Calculated properties

La2Zn3InAl4 in #38 / MACE-MPA-0 (machine-learned potential) / lowest optical phonon at the zone centre (negative if imaginary): 66.41 cm⁻¹
CuCdAlTe3 in Cm / MACE-MPA-0 (machine-learned potential) / energy of formation: -0.4 eV per atom
TiVZn4 in #123 / HSE06 (remark: without LO-TO splitting) / top optical phonon: 265 cm⁻¹
NbWV4 in #216 / HSE06 / volume: 14 Å³ per atom
PdPtS2 in #98 / WC / energy of formation: -0.4 eV per atom
HgZn5S3Se3 in #156 / PBEsol / elastic Debye temperature: 266.5 K
CsCdGaCl6 in #149, on the lattice of CsPbGaCl6 / r2SCAN / static permittivity: 9
Ba2TaSnO6 in #123, +1.5% uniaxial strain along [110] / r2SCAN+SOC / volume: 15 Å³ per atom
Sr2AgAuPd2Si4 in C222 / SevenNet-l3i5 (machine-learned potential) / shear modulus (Hill average): 30.61 GPa / Young's modulus (Hill average): 82.24 GPa / Poisson's ratio (Hill average): 0.343 / longitudinal speed of sound in a polycrystal: 4.326 km/s / transverse speed of sound in a polycrystal: 2.113 km/s / elastic Debye temperature: 262.5 K
InAl3N2As2 in #156 / PBEsol / energy of formation: -0.4 eV per atom
MgHg3S2Te2 in #38 / HSE06 / calculated band gap: 0.5 eV
Sc4AgAl3 in #47 / LDA / density of states within about 0.2 eV of the Fermi level: 0.688 states/eV per atom
ferroelectric lithium niobate, +1% biaxial strain in the (11-20) plane / DD-r2SCANH / calculated band gap: 5.8 eV [experimental value: unstrained LiNbO3 (R3c): band gap 4.0 eV (approximate value)]
epsilon-Cu3Sn in #59 / BEEF-vdW / density of states within about 0.2 eV of the Fermi level: 0.274 states/eV per atom
LaNiRuGe2 in #119 / LDA (VWN) / density of states within about 0.2 eV of the Fermi level: 0.614 states/eV per atom
RuSn2 in #140, +0.8% biaxial strain in the (100) plane / PET-OMat-S (machine-learned potential) (remark: without LO-TO splitting) / top optical phonon: 209 cm⁻¹
SrCaHgF6 in #44 / r2SCAN / static permittivity: 8
beta-tin in #141, -0.8% biaxial strain in the (100) plane / LAK / density of states within about 0.2 eV of the Fermi level: 0.470 states/eV per atom / mean Fermi velocity: 12.73 10⁵ m/s / energy relative to the unstrained cell: 0.944 meV/atom / mean in-plane stress, positive in tension: -0.640 GPa
La4Se5S in #2 / PET-MAD-S 1.6 (machine-learned potential) / energy of formation: -2.3 eV per atom
Ca2Zn2SiGe in P-6m2 / WC / density of states within about 0.2 eV of the Fermi level: 0.217 states/eV per atom
ScAgAl in Amm2 / r2SCAN / calculated band gap: 0.0 eV
SnIn in #12, on the lattice of AgIn / r2SCAN / density of states within about 0.2 eV of the Fermi level: 0.439 states/eV per atom / mean Fermi velocity: 15.27 10⁵ m/s
silver aluminate in #194, +0.75% uniaxial strain along [1-100] / r2SCAN / mean transverse strain: -0.134 %
Pb3S2Se in #63 / optB88-vdW (remark: doubtful: it includes the strain energy of another functional's geometry) / energy of formation: -0.7 eV per atom
TiSi3C4 in R3m, at 16 GPa / AM05 / calculated band gap: 1.2 eV
MoSeTe in #160, +1.5% biaxial strain in the (0001) plane / rev-vdW-DF2 / calculated smallest direct gap: 1.171 eV
In5GaAs3PSb2 in P1, -1.2% biaxial strain in the (010) plane / r2SCAN / lowest optical phonon at the zone centre (negative if imaginary): 42.47 cm⁻¹
cinnabar (HgS) in P3221 / SevenNet-l3i5+D3(BJ) (machine-learned potential) / volume: 24 Å³ per atom [experimental value: volume 23.55 Å³/atom (diffraction)]
MgSc2In in #47 / MS-B86bl / volume: 23 Å³ per atom
TiTaNi2Al4 in Pmm2, -3% uniaxial strain along [001], other dimensions held / HSE06 / calculated band gap: 0.0 eV
Zr4P2Se3S in #6, -0.75% uniaxial strain along [100] / HSE06+D3(BJ) / volume: 20 Å³ per atom
AsAt3 in R-3, at 1.5 GPa / rVV10 (remark: without LO-TO splitting) / top optical phonon: 167 cm⁻¹